Computed values

Calculations on NiCoO2 in R-3m (ε_biax = +1.2% in the (0001) plane) with rigid-ion Morse (force field) (remark: without LO-TO splitting) yield a highest optical phonon frequency at Γ of 807 cm-1.
Calculations on Ba2SrP2O6 in C2/m with r²SCAN (remark: without LO-TO splitting) yield a highest optical phonon frequency at Γ of 911 cm-1.
Calculations on TiSe2Cl2 in P-1 (same cell size and shape as ZrSe2Cl2) with HSE06+D3 (remark: without LO-TO splitting) yield a highest optical phonon frequency at Γ of 358 cm-1.
Calculations on BeZn4S5 in I-4m2 with PBEsol (remark: without LO-TO splitting) yield a highest optical phonon frequency at Γ of 560 cm-1.
Calculations on In3As2Sb in I-4m2 with PBEsol (remark: without LO-TO splitting) yield a highest optical phonon frequency at Γ of 203 cm-1.
Calculations on BaSr3Zn2 in P4mm ([001] axis strained by +2%, remaining dimensions unchanged) with PBEsol (remark: without LO-TO splitting) yield a highest optical phonon frequency at Γ of 112 cm-1.
With PBEsol, we obtain for Co4FeNi3 in Im-3m (remark: without LO-TO splitting) a highest optical phonon frequency at Γ of 293 cm-1.
Calculations on Mg3SSe2 in Immm (ε_biax = +2% in the (001) plane) with r²SCAN (remark: without LO-TO splitting) yield a highest optical phonon frequency at Γ of 255 cm-1.
Calculations on Mn3Co4Sn in I4/mmm with r²SCAN (remark: without LO-TO splitting) yield a highest optical phonon frequency at Γ of 295 cm-1.
With rVV10, we obtain for Cu2GeCl6 in R-3 (same cell size and shape as Cu2SnCl6) (remark: without LO-TO splitting) a highest optical phonon frequency at Γ of 267 cm-1.
With PET-MAD-S 1.6 (machine-learned potential), we obtain for Ni2B in I4/mcm (remark: without LO-TO splitting) a highest optical phonon frequency at Γ of 483 cm-1.
With r²SCAN, we obtain for Au2CaSiS4 in Pmn21 (remark: without LO-TO splitting) a highest optical phonon frequency at Γ of 544 cm-1.
Calculations on CdHg2ZnS4 in Cm (uniaxial strain ε = -0.5% along [100]) with HSE06 (remark: without LO-TO splitting) yield a highest optical phonon frequency at Γ of 312 cm-1.
Calculations on B3 BeS (uniaxial strain ε = -2% along [001]) with PET-OMat-S (machine-learned potential) (remark: without LO-TO splitting) yield a highest optical phonon frequency at Γ of 564 cm-1.
With PET-MAD-S 1.6 (machine-learned potential), we obtain for Zn3HgS3Te in Pmm2 (remark: without LO-TO splitting) a highest optical phonon frequency at Γ of 298 cm-1.
Calculations on CaZnCuGe2 in I-4m2 with SevenNet-0 (machine-learned potential) (remark: without LO-TO splitting) yield a highest optical phonon frequency at Γ of 183 cm-1.
Calculations on MoN in P6_3/mmc with PBEsol (remark: without LO-TO splitting) yield a highest optical phonon frequency at Γ of 615 cm-1.
Calculations on InCuSb in F-43m with HSE06 (remark: without LO-TO splitting) yield a highest optical phonon frequency at Γ of 120 cm-1.
As measured, SiO2 (rutile (stishovite), P42/mnm) at ambient pressure has a highest zone-centre phonon of 967 cm⁻¹ (Raman scattering). With PBE0, we obtain for pyrite-type SiO2 in Pa-3 (3 GPa) (remark: without LO-TO splitting) a highest optical phonon frequency at Γ of 851 cm-1.
With r²SCAN, we obtain for Al4Sb3As in R-3m (4.5 GPa) (remark: without LO-TO splitting) a highest optical phonon frequency at Γ of 307 cm-1.
With HSE06, we obtain for BaGeAs2O8 in C2/m (ε_biax = +0.5% in the (001) plane) (remark: without LO-TO splitting) a highest optical phonon frequency at Γ of 958 cm-1.
Calculations on CsPbBiCl6 in P312 with LDA (remark: doubtful: it relaxed to a cell whose proportions differ from the given one's by over 8%; without LO-TO splitting) yield a highest optical phonon frequency at Γ of 245 cm-1.
With PBEsol, we obtain for WTiC2 in P31m (remark: without LO-TO splitting) a highest optical phonon frequency at Γ of 816 cm-1.
Calculations on Li2CdSnS3Se in Cm with PBEsol (remark: without LO-TO splitting) yield a highest optical phonon frequency at Γ of 384 cm-1.